Computed values

According to PBE0, B2 thallous chloride has a theoretical smallest direct gap of 3.230 eV. Experiment gives it a smallest direct gap of 3.41 eV (CsCl structure, 4.2 K, X6+ to X6-).
According to GGA-PBEsol, SeMoS<sub>6</sub> (P4/mmm, no. 123) (at 4 GPa) has a lattice constant a of 4.609 Å, a lattice constant c of 9.278 Å, a density of 3.094 g/cm³, a mean distance to the nearest neighbour of 2.293 Å and a mean distance from the Se site to its 6 nearest neighbours of 2.325 Å.
According to PET-OMat-S (machine-learned potential), CdMg<sub>6</sub>Se<sub>3</sub>Te<sub>4</sub> (R3m, no. 160) has a volume of 31.4 Å³ per atom.
At the GGA-PBE level, W2MoO9 (Cmmm) (+1.2% biaxial strain in the (001) plane) shows an energy relative to the unstrained cell of 5.878 meV/atom and a mean in-plane stress, positive in tension of 5.044 GPa.
According to GGA-PBEsol, intermetallic YGa<sub>2</sub> (P6/mmm, no. 191) has a density of states within about 0.2 eV of the Fermi level of 0.413 states/eV per atom and a mean Fermi velocity of 6.384 10⁵ m/s.
According to r²SCAN, intermetallic NbRhCoAg (Pmmm, no. 47) (+3% biaxial strain in the (001) plane) has a theoretical band gap of 0.00 eV.
According to SCAN, ZrN (P63/mmc) (remark: doubtful) has a mean Fermi velocity of 4.702 10⁵ m/s.
At the MACE-MPA-0 (machine-learned potential) level, copper(I) aluminate (CuAlO<sub>2</sub>) (P3m1, no. 156) shows a bulk modulus of 91 GPa. As measured, CuAlO2 (R-3m) has a bulk modulus of 200 GPa (high-pressure X-ray diffraction).
According to HSE06@PBE, aluminum gallium zinc oxide (AlGaZnO<sub>4</sub>) (Imma, no. 74) has a theoretical band gap of 5.02 eV.
At the rVV10 level, B<sub>2</sub>NAs (P-6m2, no. 187) shows a density of 3.288 g/cm³, a mean distance to the nearest neighbour of 1.772 Å, a lattice constant a of 3.069 Å, a lattice constant c of 6.845 Å and a mean distance from the As site to its 3 nearest neighbours of 1.772 Å.
At the GGA-PBEsol level, Zr<sub>3</sub>Si<sub>3</sub>N<sub>8</sub> (R-3m, no. 166) shows a lowest optical phonon at the zone centre (negative if imaginary) of 120.4 cm⁻¹, a mean electronic relative permittivity of 8.919 and a long-wavelength refractive index (mean over directions) of 2.986.
According to r2SCAN+rVV10, MoVP<sub>2</sub>Br<sub>2</sub> (P-6m2, no. 187) has a density of 4.746 g/cm³, a mean distance to the nearest neighbour of 2.484 Å, a lattice constant a of 3.485 Å, a lattice constant c of 12.26 Å and a mean distance from the Br site to its 3 nearest neighbours of 2.690 Å.
At the DFT-LDA level, TiPt7Si5Ge3 (Pm) (+2.25% uniaxial strain along [100], other dimensions held) shows a density of states within about 0.4 eV of the Fermi level of 0.417 states/eV per atom, an energy relative to the unstrained cell of 5.673 meV/atom and a uniaxial stress, positive in tension of 4.964 GPa.
According to GGA-PBEsol, ScAl2P3 (P-6m2) has a density of states within about 0.2 eV of the Fermi level of 0.196 states/eV per atom.
At the DFT-LDA level, zinc-blende gallium(III) nitride (remark: without LO-TO splitting) shows a highest zone-center phonon frequency of 552 cm⁻¹. Measurements on it find a highest zone-centre phonon of 552 cm⁻¹.
According to GGA-PBEsol, magnesium zinc oxide (MgZn<sub>2</sub>O<sub>3</sub>) (I-4m2, no. 119) has a lattice constant a of 3.242 Å, a lattice constant c of 13.53 Å, a density of 4.744 g/cm³ and a mean distance to the nearest neighbour of 1.972 Å.
According to MACE-MPA-0 (machine-learned potential), a 2D sheet of SnSSe (remark: without LO-TO splitting) has a highest zone-center phonon frequency of 295 cm⁻¹.
According to SevenNet-0 (machine-learned potential), GeScSbSe<sub>2</sub>Te<sub>2</sub> (I-4m2, no. 119) (+1.2% uniaxial strain along [001]) has an energy relative to the unstrained cell of 0.989 meV/atom and a uniaxial stress, positive in tension of 0.903 GPa.
At the MACE-MPA-0 (machine-learned potential) level, ScYAl2O6 (P-3m1) shows a bulk modulus of 174 GPa.
At the DFT-LDA level, CsI (Fm-3m) shows a bulk modulus of 14 GPa. Experimentally, CsI (Pm-3m) has a bulk modulus of 12.6 GPa (295 K, average of room-temperature measurements in Landolt-Börnstein).
At the PET-OMAD-S (machine-learned potential) level, rubidium silver indium bromide (Rb<sub>2</sub>AgInBr<sub>6</sub>) (Fm-3m, no. 225) (on the lattice of Cs2AgInBr6) shows a bulk modulus of 24 GPa.
At the DFT-LDA level, strontium nickel germanide (SrNi<sub>2</sub>Ge<sub>2</sub>) (I4/mmm, no. 139) (+1% uniaxial strain along [001]) shows a volume of 16.9 Å³ per atom.
According to GGA-PBEsol, In<sub>2</sub>GaSbAs<sub>2</sub> (Cm, no. 8) has a formation energy of -0.16 eV per atom.
At the GGA-PBEsol level, tantalum niobium carbide (TaNbC<sub>2</sub>) (Pmma, no. 51) (on the lattice of TaNbN2) shows a density of states within about 0.2 eV of the Fermi level of 0.493 states/eV per atom, a shear modulus (Hill average) of 155.6 GPa, a Young's modulus (Hill average) of 412.2 GPa, a Poisson's ratio (Hill average) of 0.325, a longitudinal speed of sound in a polycrystal of 7.113 km/s and a transverse speed of sound in a polycrystal of 3.623 km/s.
According to GGA-PBEsol, mercury zinc telluride (HgZn<sub>5</sub>Te<sub>6</sub>) (Cm, no. 8) has a formation energy of -0.35 eV per atom.
At the AM05 level, vanadium aluminum oxide (VAlO<sub>3</sub>) (R32, no. 155) (remark: doubtful: it includes the strain energy of another functional's geometry) shows a formation energy of -2.68 eV per atom.
At the DFT-LDA level, manganese cobalt mercury germanide (Mn<sub>2</sub>Co<sub>4</sub>HgGe) (R-3m, no. 166) shows a density of states within about 0.2 eV of the Fermi level of 0.665 states/eV per atom, a spin polarisation near the Fermi level of 67.10 % and a largest spin moment on one atom of 2.597 μB.
According to PET-MAD-S 1.6 (machine-learned potential), Au7Ag (Pmmm) has a volume of 17.8 Å³ per atom.
According to MACE-MPA-0 (machine-learned potential), cobalt manganese tin oxide (CoMn<sub>2</sub>SnO<sub>6</sub>) (R3, no. 146) has a volume of 11.1 Å³ per atom.
According to PET-MAD-S 1.6 (machine-learned potential), cadmium strontium fluoride (CdSr<sub>3</sub>F<sub>8</sub>) (C2/m, no. 12) has a formation energy of -3.82 eV per atom.
At the GGA-PBEsol level, Ca2OsH6 (Fm-3m) (+2% biaxial strain in the (110) plane, other dimensions held) (remark: without LO-TO splitting) shows a highest zone-center phonon frequency of 1922 cm⁻¹.
According to GGA-PBEsol, Al<sub>5</sub>P<sub>3</sub>As<sub>2</sub> (I-4m2, no. 119) (remark: without LO-TO splitting) has a highest zone-center phonon frequency of 457 cm⁻¹.